First-principles data

[GGA-PBEsol] monoclinic Si5Ge6C (space group Pm, #6), pressure: 6 GPa: density of states within about 0.4 eV of the Fermi level = 0.088 states/eV per atom
[HSE] trigonal V3MoN2 (space group P3m1, #156): volume = 10.7 Å³ per atom
[HISS] orthorhombic Co7Ni5 (space group Pmm2, #25), +1% [001] uniaxial strain (remark: doubtful): volume = 12.1 Å³ per atom
[HSE] monoclinic Na2Se5 (space group C2/m, #12), +1.5% [001]/[010] shear strain: mean distance to the nearest neighbour = 2.588 Å, shortest distance from Na to its first shell of neighbours = 3.018 Å, longest distance from Na to its first shell of neighbours = 3.639 Å
[HSE06+D3] orthorhombic phosphorus trifluoride (PF3) (space group Ama2, #40), pressure: 8 GPa (remark: doubtful): electron effective mass = 2.03 electron masses
[GGA-PBEsol] KIrTe2 (space group R-3m): calculated smallest direct gap = 0.932 eV
[HSE] tetragonal SrLi2Se2 (space group I41/amd, #141): formation energy = -1.56 eV per atom
[rVV10] tetragonal CClAs (space group I4mm, #107), pressure: 1.5 GPa: elastic constant C11 = 13.83 GPa, elastic constant C12 = 19.04 GPa, elastic constant C13 = 7.06 GPa, elastic constant C33 = 45.17 GPa, elastic constant C44 = -4.28 GPa
[PET-OMAD-S+D3(BJ) (machine-learned potential)] trigonal AlSBr (space group P3m1, #156): volume = 23.3 Å³ per atom
[SevenNet-0 (machine-learned potential)] BaSrSn2Cl12 (space group R-3m): formation energy = -1.59 eV per atom
[GGA-PBEsol] monoclinic BaCaAl4O8 (space group Pm, #6), (100) biaxial strain, ε = -0.75%: volume = 11.1 Å³ per atom
[WC] tetragonal Ba2CaCu2Tl2O8 (space group I4/mmm, #139): density of states within about 0.4 eV of the Fermi level = 0.160 states/eV per atom
[v2-sregTM] monoclinic MnZn6Ga6 (space group C2/m, #12): density of states within about 0.4 eV of the Fermi level = 0.403 states/eV per atom, spin polarisation near the Fermi level = -23.10 %, largest spin moment on one atom = 2.882 μB
[GGA-PBEsol] Nb2AlC MAX phase (space group P63/mmc, #194): density of states within about 0.2 eV of the Fermi level = 0.394 states/eV per atom
[GGA-PBEsol] Sr5PbSe6 (space group P-31m) (remark: doubtful): electron effective mass = 0.81 electron masses
[r2SCAN+D3(BJ)] monoclinic C30H18 (space group P21/c, #14), pressure: 4 GPa: electron effective mass = 1.48 electron masses
[SevenNet-0 (machine-learned potential)] trigonal Ti6O (space group P-31c, #163), (0001) biaxial strain, ε = -2%: energy relative to the unstrained cell = 6.465 meV/atom, mean in-plane stress, positive in tension = -3.400 GPa
[GGA-PBEsol] Sc3TiO (space group Pm-3m) (remark: not the ground state): volume = 17.1 Å³ per atom
[PET-OMAD-S (machine-learned potential)] monoclinic ZnInGeN3 (space group Cc, #9): formation energy = -0.21 eV per atom
[vdW-DF2] monoclinic Lu2ScAlO6 (space group C2/m, #12): electron effective mass = 0.55 electron masses
[HSE] trigonal Mg3SSe2 (space group P3m1, #156) (remark: doubtful: it includes the strain energy of another functional's geometry): formation energy = -1.45 eV per atom
[GFN1-xTB (tight binding)] Si5C2Ge3 (space group R3m), +4.5% shear strain between [11-20] and [1-100]: density of states within about 0.2 eV of the Fermi level = 0.110 states/eV per atom
[r²SCAN] Sc2GeSe4 (space group Fd-3m): calculated band gap = 0.90 eV
[GGA-PBEsol] Pb3SnTe4 (space group Cmmm): elastic Debye temperature = 195.1 K
[PET-MAD-S 1.6 (machine-learned potential)] tetragonal V3Zn2 (space group I4/mmm, #139) (remark: without LO-TO splitting): highest zone-center phonon = 276 cm⁻¹
[rigid-ion Morse (force field)] post-perovskite magnesium metagermanate, (001) biaxial strain, ε = -1%: energy relative to the unstrained cell = 2.455 meV/atom, mean in-plane stress, positive in tension = -4.300 GPa
[WC] TeSe3O (space group P1): calculated smallest direct gap = 1.184 eV
[HSE06+D3] tetragonal carbon diselenide (CSe2) (space group P42/mnm, #136): lowest optical phonon at the zone centre (negative if imaginary) = 19.31 cm⁻¹
[HSEsol] monoclinic MnFeB8 (space group P2/m, #10): magnetic moment = 0.07 μB per atom
[r2SCAN+SOC] Ce2O2Cl5 (space group Cmmm): calculated band gap = 0.00 eV
[MS-PBEl] tetragonal TiMo2Al2 (space group P4/mbm, #127): calculated band gap = 0.00 eV
[HSE] wurtzite ZnO (space group P63mc), +1.2% biaxial strain in the (10-10) plane: electron effective mass = 0.24 electron masses; vs measured: unstrained ZnO (P63mc): electron mass 0.3 m_e